We ran PET-OMat-S (machine-learned potential) on NaLiLaScTe4 (space group #10) and found that its shear modulus (Hill average) is 16.69 GPa, its Young's modulus (Hill average) is 42.09 GPa, its highest zone-centre vibration of the computed cell is 220.2 cm⁻¹, its Poisson's ratio (Hill average) is 0.261, its longitudinal speed of sound in a polycrystal is 3.235 km/s and its transverse speed of sound in a polycrystal is 1.839 km/s.
We ran N12 on NbTi3C2 (space group Pm) and found that its density of states within about 0.2 eV of the Fermi level is 0.691 states/eV per atom.
When Ag2Ga2S3Te (space group C2) (+1.5% biaxial strain in the (010) plane) is calculated with r²SCAN, the volume is 23.8 Å³ per atom.
We ran LDA on MoIr2Cu (space group #139) and found that its formation energy is -0.14 eV per atom.
When TlAsF6 (space group R-3) (+1.5% biaxial strain in the (11-20) plane) is calculated with GGA-PBEsol, the volume is 16.0 Å³ per atom.
When Ba2Ag2AsSb (space group #187) is calculated with r²SCAN+SOC, the volume is 29.9 Å³ per atom.
We ran optB88-vdW on CuBC4N4 (space group #215) (uniaxial strain ε = -4.5% along [001]) and found that its energy relative to the unstrained cell is 1.093 meV/atom and its uniaxial stress, positive in tension is -0.408 GPa.
Experiment gives unstrained TiAgF6 (P-1) a volume of 14.10 Å³/atom (diffraction). When TiAgF6 (space group P-1) (+1.5% biaxial strain in the (001) plane) is calculated with MACE-MPA-0 (machine-learned potential), the volume is 16.6 Å³ per atom.
We ran GGA-PBEsol on In3GaAs2Bi2 (space group #25) (remark: without LO-TO splitting) and found that its highest zone-center phonon is 205 cm⁻¹.
We ran GGA-PBEsol on KSrP (space group #216) and found that its bulk modulus is 29 GPa.
When Lu2PtAg (space group #123) is calculated with GGA-PBEsol, the formation energy is -0.79 eV per atom.
We ran EAM (force field) on MgPtCu4 (space group #216) and found that its longitudinal speed of sound in a polycrystal is 4.335 km/s, its transverse speed of sound in a polycrystal is 2.189 km/s and its elastic Debye temperature is 305.6 K.
When Sn5GeSi3C3 (space group #8) (under biaxial strain of -1% in the (010) plane) is calculated with r²SCAN, the lattice constant a is 6.605 Å, the lattice constant b is 11.62 Å, the lattice constant c is 6.703 Å, the density is 5.374 g/cm³, the mean distance to the nearest neighbour is 2.217 Å and the shortest distance from Si to its first shell of neighbours is 2.315 Å.
When Ca2AlTaO6 (space group #225) is calculated with LDA, the formation energy is -3.57 eV per atom.
When MgZnTe2 (space group #115) (uniaxial strain ε = +1.2% along [001]) is calculated with GGA-PBEsol, the lowest optical phonon at the zone centre (negative if imaginary) is 52.17 cm⁻¹, the mean lattice thermal conductivity at 300 K is 10.08 W/(m K), the lattice thermal conductivity across the c axis at 300 K is 10.74 W/(m K), the lattice thermal conductivity along the c axis at 300 K is 8.759 W/(m K) and the mean lattice thermal conductivity at 300 K with a single isotope of each element is 10.42 W/(m K).
Experiment gives Ga2Te3 (F-43m) a formation enthalpy of -193 kJ/mol, or -0.40006 eV/atom (298 K, calorimetry). When Ga2Te3 (space group Cc) is calculated with LDA, the formation energy is -0.27 eV per atom.
When YTaN2 (space group #166) is calculated with PET-OMAD-S (machine-learned potential), the elastic constant C44 is 179.6 GPa, the Poisson's ratio (Hill average) is 0.255, the longitudinal speed of sound in a polycrystal is 6.419 km/s, the transverse speed of sound in a polycrystal is 3.681 km/s and the elastic Debye temperature is 532.7 K.
We ran GGA-PBEsol on SrCdSn2P4 (space group I-4) (remark: without LO-TO splitting) and found that its highest zone-center phonon is 343 cm⁻¹.
When B2 VRu (space group #221) (uniaxial strain ε = +4.5% along [111]) is calculated with PET-OMAD-S (machine-learned potential), the energy relative to the unstrained cell is 19.29 meV/atom and the uniaxial stress, positive in tension is 10.23 GPa.
We ran PBEsol+DMFT on Ni4SeO3 (space group #121) and found that its largest lasting moment of a d shell in the paramagnet is 0.723 μB, its largest instantaneous moment of a d shell is 1.345 μB and its mass enhancement of the quasiparticles is 3.244.
We ran GGA-PBEsol on Li2MgSiSe3S (space group P1) (on the lattice of Li2MgGeSe3S) and found that its static dielectric constant is 7.5.
We ran GGA-PBEsol on VRuIrPt (space group Pmmm) and found that its density of states within about 0.2 eV of the Fermi level is 0.545 states/eV per atom, its mean Fermi velocity is 4.756 10⁵ m/s, its shear modulus (Hill average) is 209.1 GPa, its Young's modulus (Hill average) is 515.7 GPa, its Poisson's ratio (Hill average) is 0.233 and its longitudinal speed of sound in a polycrystal is 6.060 km/s.
We ran GGA-PBEsol on RbNaBe2P2 (space group P4mm) and found that its volume is 19.4 Å³ per atom.
When BaCaBiH (space group #187) is calculated with r²SCAN, the volume is 29.6 Å³ per atom.